Calculated properties

| compound | symmetry | system | method | result | experiment |
|---|---|---|---|---|---|
| orthorhombic YScAlN3 | Imm2 | +3.6% (001) biaxial strain | r2SCAN | lattice parameter a 3.265 Å; b-axis length 4.827 Å; lattice parameter c 9.365 Å; mass per unit volume 4.564 g cm⁻³; mean nearest-neighbour (NN) spacing 2.194 Å; shortest Sc–neighbor distance in the first coordination shell 2.191 Å | - |
| AgSbS2 | Pmmm | +2.4% biaxial strain in the (001) plane | PBEsol | lattice parameter a 3.592 Å; b-axis length 3.845 Å; lattice parameter c 7.080 Å; mass per unit volume 4.989 g cm⁻³; mean nearest-neighbour (NN) spacing 2.501 Å; shortest Sb–neighbor distance in the first coordination shell 2.701 Å | unstrained AgSbS2 (miargyrite, C2/c): density = 5.25 g/cm³ (specific gravity of mineral) |
| indium nitride | - | - | PBEsol | lattice parameter a 3.532 Å; lattice parameter c 5.707 Å; mass per unit volume 6.941 g cm⁻³; mean nearest-neighbour (NN) spacing 2.153 Å; shortest In–neighbor distance in the first coordination shell 2.153 Å; longest In bond length in the first coordination shell 2.162 Å | a = 3.544 Å, density = 6.88 g/cm³ (wurtzite, 300 K) |
| cubic V2Ni21B6 | Fm-3m | - | PBE | lattice parameter a 10.43 Å | a = 10.485 Å (Cr23C6 type (tau)) |
| orthorhombic LaReFe9Co2 | Imm2 | - | PBE | lattice parameter a 4.652 Å; b-axis length 8.600 Å; lattice parameter c 8.627 Å | - |
| monoclinic La3SmCr4O12 | Pm | - | PBE+U | lattice parameter a 5.525 Å; b-axis length 7.848 Å; lattice parameter c 5.606 Å; conventional unit-cell parameter β 90.10 degrees | - |
| orthorhombic W2MoSi6 | C222 | - | PBEsol | lattice parameter a 4.580 Å; b-axis length 7.941 Å; lattice parameter c 6.597 Å; mass per unit volume 8.751 g cm⁻³; mean nearest-neighbour (NN) spacing 2.558 Å; shortest Si–neighbor distance in the first coordination shell 2.551 Å | - |
| alpha′-NaV2O5 | - | - | PBEsol | lattice parameter a 3.583 Å; b-axis length 11.28 Å; lattice parameter c 4.844 Å; mass per unit volume 3.476 g cm⁻³; mean nearest-neighbour (NN) spacing 1.819 Å; shortest V–neighbor distance in the first coordination shell 1.620 Å | a = 11.316, b = 3.611, c = 4.797 Å (alpha' high-temperature orthorhombic, 300 K, X-ray diffraction, on the paper's own axes); NaV2O5 (α', Pmn21): density = 3.47 g/cm³ (X-ray density from lattice constants) |
| orthorhombic Ti3Nb2C2N3 | Imm2 | -2.25% (001) biaxial strain | r2SCAN | lattice parameter a 3.002 Å; b-axis length 4.243 Å; lattice parameter c 15.69 Å; mass per unit volume 6.572 g cm⁻³; mean nearest-neighbour (NN) spacing 2.119 Å; shortest C–neighbor distance in the first coordination shell 2.105 Å | - |
| PbZrO3 | P4mm | -1% biaxial strain in the (001) plane | PBEsol | lattice parameter a 4.076 Å; lattice parameter c 4.305 Å; mass per unit volume 8.043 g cm⁻³; mean nearest-neighbour (NN) spacing 2.125 Å; shortest Zr–neighbor distance in the first coordination shell 1.971 Å; longest Zr bond length in the first coordination shell 2.333 Å | unstrained PbZrO3 (Pbam): density = 8.3 g/cm³ |
| monoclinic ZnSiS3 | Cc | - | PBEsol | lattice parameter a 6.192 Å; b-axis length 11.12 Å; lattice parameter c 6.056 Å; mass per unit volume 3.099 g cm⁻³; mean nearest-neighbour (NN) spacing 2.138 Å; conventional unit-cell parameter β 102.9 degrees | - |
| trigonal Ga2NAs | P3m1 | -1.2% (0001) biaxial strain | PBEsol | lattice parameter a 3.528 Å; lattice parameter c 6.060 Å; mass per unit volume 5.804 g cm⁻³; mean nearest-neighbour (NN) spacing 2.083 Å; shortest N–neighbor distance in the first coordination shell 1.948 Å; longest N bond length in the first coordination shell 2.100 Å | - |
| hexagonal ScTaMn4 | P-6m2 | - | PBEsol | lattice parameter a 4.773 Å; lattice parameter c 7.868 Å; mass per unit volume 9.537 g cm⁻³; mean nearest-neighbour (NN) spacing 2.493 Å; shortest Sc–neighbor distance in the first coordination shell 2.799 Å; longest Sc bond length in the first coordination shell 2.929 Å | - |
| WS2 | P63/mmc | +1.2% biaxial strain in the (0001) plane | PBE+D3(BJ) | lattice parameter a 3.191 Å; lattice parameter c 12.08 Å; mass per unit volume 7.733 g cm⁻³; mean nearest-neighbour (NN) spacing 2.415 Å; shortest W–neighbor distance in the first coordination shell 2.415 Å; longest W bond length in the first coordination shell 2.415 Å | unstrained WS2 (2H, P63/mmc): a = 3.154 Å; unstrained WS2 (tungstenite, hexagonal, P63/mmc): density = 7.5 g/cm³ (283 K) |
| orthorhombic Ru3Pd2Ge2Si3 | Cmmm | at a pressure of 4.5 GPa | r2SCAN | lattice parameter a 4.211 Å; b-axis length 21.25 Å; lattice parameter c 2.958 Å; mass per unit volume 9.356 g cm⁻³; mean nearest-neighbour (NN) spacing 2.556 Å; shortest Si–neighbor distance in the first coordination shell 2.551 Å | - |
| orthorhombic MnFePt2 | Pmmm | - | PBE | lattice parameter a 2.778 Å; b-axis length 3.695 Å; lattice parameter c 5.548 Å; mass per unit volume 14.61 g cm⁻³; mean nearest-neighbour (NN) spacing 2.692 Å; shortest Fe–neighbor distance in the first coordination shell 2.688 Å | - |
| rhombohedral Re4Ni8Ga3Ge | R-3m | - | PBE | lattice parameter a 4.135 Å; lattice parameter c 41.33 Å | - |
| CsCl-type ruthenium aluminide | - | - | PBE | lattice parameter a 3.003 Å; mass per unit volume 7.849 g cm⁻³; mean nearest-neighbour (NN) spacing 2.601 Å; shortest Al–neighbor distance in the first coordination shell 2.601 Å; longest Al bond length in the first coordination shell 2.601 Å | a = 2.992 Å (diffraction), density = 7.87 g/cm³ (CsCl type (B2), theoretical density) |
| trigonal CaMn2SbBi | P3m1 | uniaxial [11-20] strain of -0.8% | LDA | lattice parameter a 4.239 Å; lattice parameter c 7.538 Å; mass per unit volume 6.842 g cm⁻³; mean nearest-neighbour (NN) spacing 2.660 Å; shortest Ca–neighbor distance in the first coordination shell 3.082 Å; longest Ca bond length in the first coordination shell 3.154 Å | - |
| rhombohedral ordered Cd0.5Hg0.5S0.5Se0.5 | R3m | uniaxial [0001] strain of -1.5% | PBEsol | lattice parameter a 4.258 Å; lattice parameter c 20.41 Å; mass per unit volume 6.593 g cm⁻³; mean nearest-neighbour (NN) spacing 2.555 Å; shortest Se–neighbor distance in the first coordination shell 2.614 Å; longest Se bond length in the first coordination shell 2.652 Å | - |
| trigonal TiSi2C3 | P3m1 | -1.5% (0001) biaxial strain | PBEsol | lattice parameter a 3.102 Å; lattice parameter c 15.78 Å; mass per unit volume 3.539 g cm⁻³; mean nearest-neighbour (NN) spacing 1.899 Å; shortest Ti–neighbor distance in the first coordination shell 1.960 Å; longest Ti bond length in the first coordination shell 2.074 Å | - |
| rhombohedral ordered Cd0.2Hg0.8Te | R3m | - | PBEsol | lattice parameter a 4.607 Å; lattice parameter c 56.36 Å; mass per unit volume 7.467 g cm⁻³; mean nearest-neighbour (NN) spacing 2.819 Å | - |
| monoclinic ReMn2Cu3Al6 | C2/m | uniaxial [001] strain of +1.5% | PBE | lattice parameter a 12.21 Å; b-axis length 4.081 Å; lattice parameter c 7.729 Å; mass per unit volume 6.596 g cm⁻³; mean nearest-neighbour (NN) spacing 2.585 Å; shortest Mn–neighbor distance in the first coordination shell 2.573 Å | - |
| rhombohedral LiInCl4 | R-3m | - | PBEsol | lattice parameter a 4.910 Å; lattice parameter c 19.08 Å; mass per unit volume 3.296 g cm⁻³; mean nearest-neighbour (NN) spacing 2.473 Å; shortest Cl–neighbor distance in the first coordination shell 2.373 Å; longest Cl bond length in the first coordination shell 2.573 Å | - |